Computed values

[PET-OMat-S (machine-learned potential)] Ga₄AlP₃As₂ [R3m]: formation energy = -0.4 eV per atom
[PET-MAD-S 1.6 (machine-learned potential)] SiIn [P6₃mc]: formation energy = 0.5 eV per atom
[MS2] beta-Si3N4 [P63/m] (remark: doubtful: it includes the strain energy of another functional's geometry): formation energy = -1.2 eV per atom; vs lab value: formation enthalpy -828 kJ/mol (powder, 298.15 K, fluorine combustion calorimetry)
[PBEsol] InAu₃Sb [P2/m]: formation energy = -0.1 eV per atom
[LDA] ordered InP₀.₂As₀.₈ [R3m]: formation energy = -0.2 eV per atom
[PBEsol] Ni₈CN [P4/mmm]: formation energy = 0.1 eV per atom
[PBE+D3(BJ)] AlB₅N₆ [P6̄m2]: formation energy = -0.7 eV per atom
[LDA] Pt₃Sn₂S₂Se₈ [P3̄m1] (remark: doubtful: it includes the strain energy of another functional's geometry): formation energy = -0.4 eV per atom
[PET-MAD-S 1.6 (machine-learned potential)] Mg10Al3Tl [Cm]: formation energy = 0.0 eV per atom
[PBE+D2] Ru₂CaP₂ [I4/mmm] (remark: doubtful: it includes the strain energy of another functional's geometry): formation energy = -1.0 eV per atom
[MACE-MPA-0 (machine-learned potential)] Bi₄PO₄I [C2/m]: formation energy = -0.9 eV per atom
[PET-MAD-S 1.6 (machine-learned potential)] D022-Ga₃Ti [I4/mmm]: formation energy = -0.4 eV per atom